| Compound | Symmetry | System | Method | Remark | Result | experiment |
|---|---|---|---|---|---|---|
| monoclinic BiP4TaO10 | Pc | - | MACE-MPA-0 (machine-learned potential) | - | polycrystalline shear modulus in the Voigt-Reuss-Hill approximation 18.92 GPa; Young's modulus (Voigt–Reuss–Hill average) 49.56 GPa | - |
| hexagonal Mn3TlTe3 | P63/m | - | SevenNet-l3i5 (machine-learned potential) | - | polycrystalline shear modulus in the Voigt-Reuss-Hill approximation 11.10 GPa; Young's modulus (Voigt–Reuss–Hill average) 29.69 GPa; elastic stiffness c11 43.23 GPa; elastic stiffness c12 30.83 GPa; elastic stiffness c13 12.79 GPa; elastic stiffness c33 75.41 GPa | - |
| hexagonal CdS | P63mc | on the lattice of HgS | PET-OMat-S (machine-learned potential) | - | polycrystalline shear modulus in the Voigt-Reuss-Hill approximation 18.03 GPa; Young's modulus (Voigt–Reuss–Hill average) 47.85 GPa; elastic stiffness c11 71.21 GPa; elastic stiffness c12 36.79 GPa; elastic stiffness c13 29.67 GPa; elastic stiffness c33 79.63 GPa | unstrained CdS (B4 (α-ZnS type), P63mc): C13 = 45.67 GPa (300 K); unstrained CdS (P63mc): shear modulus = 15 GPa, Young's modulus = 45 GPa, C33 = 93.8 GPa; unstrained CdS (hexagonal (6mm), P63mc): C12 = 52.1 GPa (single crystal); unstrained CdS (hexagonal, P63mc): C11 = 81.6 GPa (single crystal) |
| Hg2STe | P3m1 | - | GGA-PBEsol | doubtful | polycrystalline shear modulus in the Voigt-Reuss-Hill approximation 12.87 GPa; Young's modulus (Voigt–Reuss–Hill average) 35.40 GPa; elastic stiffness c11 64.68 GPa; elastic stiffness c12 40.08 GPa; elastic stiffness c13 34.19 GPa; elastic stiffness c33 82.34 GPa | - |
| open-framework Si (Si24) | Cmcm | - | Tersoff (force field) | - | polycrystalline shear modulus in the Voigt-Reuss-Hill approximation 36.32 GPa; Young's modulus (Voigt–Reuss–Hill average) 95.13 GPa; Poisson's ratio (Hill) 0.310; Vickers hardness H_V from an empirical formula 5.484 GPa; polycrystalline P-wave velocity 7.880 km/s; transverse sound velocity v_t of the polycrystalline aggregate 4.137 km/s | Si (Fd-3m): shear modulus = 66.2 GPa, Young's modulus = 165 GPa (single crystal, whisker), Poisson's ratio = 0.27 (298 K), microindentation hardness = 1150 kgf/mm², longitudinal speed of sound = 9 km/s (293 K), transverse speed of sound = 5420 m/s (average value) |
| tetragonal SrPbSn2O6 | P4/mmm | - | MACE-MPA-0 (machine-learned potential) | - | polycrystalline shear modulus in the Voigt-Reuss-Hill approximation 81.78 GPa; Young's modulus (Voigt–Reuss–Hill average) 205.5 GPa; elastic stiffness c11 260.8 GPa; elastic stiffness c12 80.30 GPa; elastic stiffness c13 80.12 GPa; elastic stiffness c33 262.9 GPa | - |
| cubic GaN | - | - | PET-OMAD-S (machine-learned potential) | - | polycrystalline shear modulus in the Voigt-Reuss-Hill approximation 100.1 GPa; Young's modulus (Voigt–Reuss–Hill average) 253.2 GPa; elastic stiffness c11 260.9 GPa; elastic stiffness c12 138.8 GPa; elastic stiffness c44 139.5 GPa; Poisson's ratio (Hill) 0.265 | C11 = 285 GPa (4.7 K, picosecond acoustics); GaN (F-43m): Young's modulus = 293 GPa (film, Berkovich nanoindentation), C12 = 149 GPa (film, 515 nm, 295 K, surface Brillouin scattering), C44 = 157.7 GPa (film, 515 nm, 295 K, surface Brillouin scattering); GaN (P63mc): Poisson's ratio = 0.18 (single crystal, 298 K); GaN (wurtzite, P63mc): shear modulus = 121 GPa (single crystal, indentation) |
| Au2O | Pn-3m | - | GGA-PBEsol | - | polycrystalline shear modulus in the Voigt-Reuss-Hill approximation 2.15 GPa; Young's modulus (Voigt–Reuss–Hill average) 6.40 GPa; elastic stiffness c11 123.0 GPa; elastic stiffness c12 117.2 GPa; elastic stiffness c44 1.74 GPa; Poisson's ratio (Hill) 0.491 | - |
| cubic PbSiO3 | Pm-3m | - | r²SCAN | - | polycrystalline shear modulus in the Voigt-Reuss-Hill approximation 140.7 GPa; Young's modulus (Voigt–Reuss–Hill average) 352.1 GPa; elastic stiffness c11 326.4 GPa; elastic stiffness c12 191.0 GPa; elastic stiffness c44 228.6 GPa | PbSiO3 (amorphous): Young's modulus = 44.08 GPa |
| Cd4S2SeTe | P3m1 | - | SevenNet-0+D3(BJ) (machine-learned potential) | - | polycrystalline shear modulus in the Voigt-Reuss-Hill approximation 10.98 GPa; Young's modulus (Voigt–Reuss–Hill average) 30.68 GPa; elastic stiffness c11 64.01 GPa; elastic stiffness c12 43.69 GPa; elastic stiffness c13 38.83 GPa; elastic stiffness c33 76.05 GPa | - |
| tetragonal Cu2ZnHfS4 | I-4 | - | PET-OMAD-S (machine-learned potential) | - | polycrystalline shear modulus in the Voigt-Reuss-Hill approximation 19.54 GPa; Young's modulus (Voigt–Reuss–Hill average) 54.35 GPa; elastic stiffness c11 99.22 GPa; elastic stiffness c12 72.60 GPa; elastic stiffness c13 74.98 GPa; elastic stiffness c33 101.2 GPa | - |
| B2 RuAl | Pm-3m | - | MACE-MPA-0 (machine-learned potential) | - | polycrystalline shear modulus in the Voigt-Reuss-Hill approximation 120.6 GPa; Young's modulus (Voigt–Reuss–Hill average) 298.7 GPa; elastic stiffness c11 354.9 GPa; elastic stiffness c12 107.8 GPa; elastic stiffness c44 118.7 GPa; Poisson's ratio (Hill) 0.238 | shear modulus = 106 GPa (polycrystal, experimental column of Table 8), Young's modulus = 267 GPa, Poisson's ratio = 0.28 (polycrystal, experimental column of Table 8) |
| rhombohedral ScIn2AlO6 | R3 | - | SevenNet-l3i5 (machine-learned potential) | - | polycrystalline shear modulus in the Voigt-Reuss-Hill approximation 72.13 GPa; Young's modulus (Voigt–Reuss–Hill average) 189.6 GPa; elastic stiffness c11 296.0 GPa; elastic stiffness c12 152.1 GPa; elastic stiffness c13 106.5 GPa; elastic stiffness c33 234.7 GPa | - |
| trigonal FeCuSbAs | P3m1 | - | PET-OMat-S (machine-learned potential) | - | polycrystalline shear modulus in the Voigt-Reuss-Hill approximation 27.77 GPa; Young's modulus (Voigt–Reuss–Hill average) 75.59 GPa; elastic stiffness c11 132.7 GPa; elastic stiffness c12 69.65 GPa; elastic stiffness c13 63.41 GPa; elastic stiffness c33 159.1 GPa | - |
| trigonal Cu2MnN2 | P-3m1 | - | SevenNet-l3i5 (machine-learned potential) | doubtful: it relaxed to a cell whose proportions differ from the given one's by over 8% | polycrystalline shear modulus in the Voigt-Reuss-Hill approximation 19.40 GPa; Young's modulus (Voigt–Reuss–Hill average) 56.50 GPa; elastic stiffness c11 281.6 GPa; elastic stiffness c12 189.8 GPa; elastic stiffness c13 193.8 GPa; elastic stiffness c33 237.3 GPa | - |
| orthorhombic Li2FeO2 | Immm | - | MACE-MPA-0 (machine-learned potential) | doubtful: it relaxed to a cell whose proportions differ from the given one's by over 8% | polycrystalline shear modulus in the Voigt-Reuss-Hill approximation 41.35 GPa; Young's modulus (Voigt–Reuss–Hill average) 105.4 GPa; Poisson's ratio (Hill) 0.274; polycrystalline P-wave velocity 6.538 km/s; transverse sound velocity v_t of the polycrystalline aggregate 3.647 km/s; Debye temperature (elastic) 545.8 K | - |
| tetragonal SiC3 | P-4m2 | - | GGA-PBE | - | polycrystalline shear modulus in the Voigt-Reuss-Hill approximation 260.1 GPa; Young's modulus (Voigt–Reuss–Hill average) 593.5 GPa; elastic stiffness c11 630.0 GPa; elastic stiffness c12 21.69 GPa; elastic stiffness c13 132.2 GPa | - |
| cubic ZrRu3C | Pm-3m | - | PET-OMat-S (machine-learned potential) | - | polycrystalline shear modulus in the Voigt-Reuss-Hill approximation 162.9 GPa; Young's modulus (Voigt–Reuss–Hill average) 401.2 GPa; elastic stiffness c11 474.8 GPa; elastic stiffness c12 136.2 GPa; elastic stiffness c44 158.8 GPa; Poisson's ratio (Hill) 0.232 | - |
| cubic LiPt2 | Fd-3m | - | PET-OMAD-S (machine-learned potential) | - | polycrystalline shear modulus in the Voigt-Reuss-Hill approximation 81.13 GPa; Young's modulus (Voigt–Reuss–Hill average) 207.5 GPa; elastic stiffness c11 230.8 GPa; elastic stiffness c12 119.3 GPa; elastic stiffness c44 104.3 GPa; Poisson's ratio (Hill) 0.279 | - |
| tetragonal Th2Cu | I4/mcm | - | MACE-MPA-0 (machine-learned potential) | - | polycrystalline shear modulus in the Voigt-Reuss-Hill approximation 21.72 GPa; Young's modulus (Voigt–Reuss–Hill average) 58.71 GPa; elastic stiffness c11 93.79 GPa; elastic stiffness c12 65.60 GPa; elastic stiffness c13 49.25 GPa; elastic stiffness c33 83.70 GPa | - |
| rhombohedral CaPbF4 | R-3m | - | SevenNet-l3i5 (machine-learned potential) | - | polycrystalline shear modulus in the Voigt-Reuss-Hill approximation 28.57 GPa; Young's modulus (Voigt–Reuss–Hill average) 75.33 GPa; elastic stiffness c11 98.58 GPa; elastic stiffness c12 49.84 GPa; elastic stiffness c13 53.53 GPa; elastic stiffness c33 113.6 GPa | - |
| tetragonal ordered Ge0.5Sn2.5N4 | I-4 | - | r²SCAN | - | polycrystalline shear modulus in the Voigt-Reuss-Hill approximation 51.66 GPa; Young's modulus (Voigt–Reuss–Hill average) 133.0 GPa; elastic stiffness c11 130.8 GPa; elastic stiffness c12 96.60 GPa; elastic stiffness c13 82.20 GPa | - |
| trigonal Al2NP | P3m1 | - | vdW-DF | - | polycrystalline shear modulus in the Voigt-Reuss-Hill approximation 60.82 GPa; Young's modulus (Voigt–Reuss–Hill average) 151.9 GPa; elastic stiffness c11 176.3 GPa; elastic stiffness c12 61.62 GPa; elastic stiffness c13 49.66 GPa; elastic stiffness c33 237.9 GPa | - |
| hexagonal ordered WSe0.5Te1.5 | P-6m2 | P3m1 order with 0% unlike pairs | rVV10 | - | polycrystalline shear modulus in the Voigt-Reuss-Hill approximation 30.18 GPa; Young's modulus (Voigt–Reuss–Hill average) 73.49 GPa; highest Γ-point phonon frequency of the simulation cell 269.4 cm-1; total energy with respect to the P3m1 configuration with 7% unlike-atom pairs 1.940 meV atom⁻¹; Poisson's ratio (Hill) 0.218 | - |
| tetragonal PbSi7 | I-42m | - | LDA | - | polycrystalline shear modulus in the Voigt-Reuss-Hill approximation 50.86 GPa; Young's modulus (Voigt–Reuss–Hill average) 126.2 GPa; elastic stiffness c11 131.8 GPa; elastic stiffness c12 55.72 GPa; elastic stiffness c13 56.25 GPa; elastic stiffness c33 131.1 GPa | - |
| Hf3NbN4 | Cmmm | - | PET-OMAD-S (machine-learned potential) | - | polycrystalline shear modulus in the Voigt-Reuss-Hill approximation 152.4 GPa; Young's modulus (Voigt–Reuss–Hill average) 381.3 GPa; Poisson's ratio (Hill) 0.251; polycrystalline P-wave velocity 6.001 km/s; transverse sound velocity v_t of the polycrystalline aggregate 3.461 km/s; Debye temperature (elastic) 511.9 K | - |
| FeMo7 | Im-3m | - | EAM (force field) | - | polycrystalline shear modulus in the Voigt-Reuss-Hill approximation 116.2 GPa; Young's modulus (Voigt–Reuss–Hill average) 298.9 GPa; elastic stiffness c11 395.2 GPa; elastic stiffness c12 153.1 GPa; elastic stiffness c44 113.0 GPa; Poisson's ratio (Hill) 0.287 | - |
| trigonal ordered Mg0.25Cd0.75Se0.5Te0.5 | P3m1 | - | PET-OMat-S (machine-learned potential) | - | polycrystalline shear modulus in the Voigt-Reuss-Hill approximation 13.69 GPa; Young's modulus (Voigt–Reuss–Hill average) 36.75 GPa; elastic stiffness c11 58.48 GPa; elastic stiffness c12 31.64 GPa; elastic stiffness c13 26.54 GPa; elastic stiffness c33 63.36 GPa | - |
| Sn2GeSi2 | R3m | - | PET-MAD-S 1.6 (machine-learned potential) | - | polycrystalline shear modulus in the Voigt-Reuss-Hill approximation 29.87 GPa; Young's modulus (Voigt–Reuss–Hill average) 76.69 GPa; elastic stiffness c11 102.5 GPa; elastic stiffness c12 39.76 GPa; elastic stiffness c13 33.49 GPa; elastic stiffness c33 113.0 GPa | - |
| orthorhombic HCrO2 | Pnma | - | SevenNet-0 (machine-learned potential) | - | polycrystalline shear modulus in the Voigt-Reuss-Hill approximation 62.90 GPa; Young's modulus (Voigt–Reuss–Hill average) 165.1 GPa; Poisson's ratio (Hill) 0.313; polycrystalline P-wave velocity 7.495 km/s; transverse sound velocity v_t of the polycrystalline aggregate 3.912 km/s; Debye temperature (elastic) 636.4 K | - |
| orthorhombic MgGeCS | Pmm2 | - | PET-MAD-S 1.6 (machine-learned potential) | - | polycrystalline shear modulus in the Voigt-Reuss-Hill approximation 47.01 GPa; Young's modulus (Voigt–Reuss–Hill average) 120.2 GPa; Poisson's ratio (Hill) 0.279; polycrystalline P-wave velocity 6.628 km/s; transverse sound velocity v_t of the polycrystalline aggregate 3.672 km/s; Debye temperature (elastic) 475.6 K | - |
| monoclinic Ti2NbMoC4 | P2/m | - | PET-MAD-S 1.6 (machine-learned potential) | - | polycrystalline shear modulus in the Voigt-Reuss-Hill approximation 154.4 GPa; Young's modulus (Voigt–Reuss–Hill average) 384.1 GPa; Poisson's ratio (Hill) 0.244; polycrystalline P-wave velocity 8.317 km/s; transverse sound velocity v_t of the polycrystalline aggregate 4.840 km/s; Debye temperature (elastic) 730.6 K | - |